Simulation summary

Crystal & Symmetry & experiment & Method & Volume per atom [Å^3/atom] \\
\hline
Cs2AgBiI5Br & I4mm & - & PBEsol & 41 \\
trigonal SnScGeSbTe$_{5}$ & P3m1 & - & rVV10 & 32 \\
orthorhombic CdCaSbI & Pmm2 & - & WC & 41 \\
rhombohedral Al$_{2}$InYO$_{6}$ & R3 & - & MACE-MPA-0 (machine-learned potential) & 11 \\
trigonal CuCoBa$_{2}$O$_{6}$ & P$\bar{3}$m1 & - & PBEsol & 13 \\
hexagonal Cr$_{2}$SbTe & P$\bar{6}$m2 & - & MACE-MPA-0 (machine-learned potential) & 22 \\
orthorhombic GaIn$_{2}$Sc$_{2}$Y$_{2}$N$_{7}$ & Imm2 & - & r2SCAN & 12 \\
moganite (SiO$_{2}$) & - & volume 12.67 Å³/atom (298 K, diffraction) & MACE-MPA-0 (machine-learned potential) & 14 \\
monoclinic ReMo$_{4}$ & C2/m & - & PBEsol & 15 \\
cubic CaCsBr$_{3}$ & - & - & PET-OMat-S+D3(BJ) (machine-learned potential) & 37 \\
triclinic Zn$_{2}$Ag$_{4}$Si$_{2}$S$_{5}$O$_{3}$ & P1 & - & PBEsol & 17 \\
orthorhombic NbTaVC$_{3}$ & Imm2 & - & PBEsol & 10 \\
gamma-InSe & R3m & - & PBE+D3(BJ) & 29 \\
B20 NiSi & - & NiSi (Pnma): volume 12.09 Å³/atom (diffraction) & PBE & 12 \\
rhombohedral CoMnS$_{2}$ & R$\bar{3}$m & - & PBE & 15 \\
orthorhombic NbZrB$_{4}$ & Pmmm & - & PBE & 10 \\
monoclinic Al$_{3}$GaTi$_{3}$Zr & Pm & - & r2SCAN & 17 \\
orthorhombic TiZrHfN$_{3}$ & Imm2 & - & r2SCAN & 11 \\
trigonal ordered CdS$_{0.5}$Te$_{0.5}$ & P3m1 & - & Stillinger-Weber (force field) & 29 \\
monoclinic TiHf$_{2}$GeO$_{8}$ & P2 & - & PBEsol & 12 \\
tetragonal Na$_{6}$AsPSe$_{8}$ & P$\bar{4}$ & - & PBE & 26 \\
orthorhombic ordered Cs$_{0.5}$Rb$_{0.5}$O & Pmmn & - & PBE+D3 & 24 \\
monoclinic GaIn$_{2}$AsP$_{2}$ & Cc & - & PBEsol & 24 \\
monoclinic VHfO$_{4}$ & Pc & - & PET-OMat-S (machine-learned potential) & 11 \\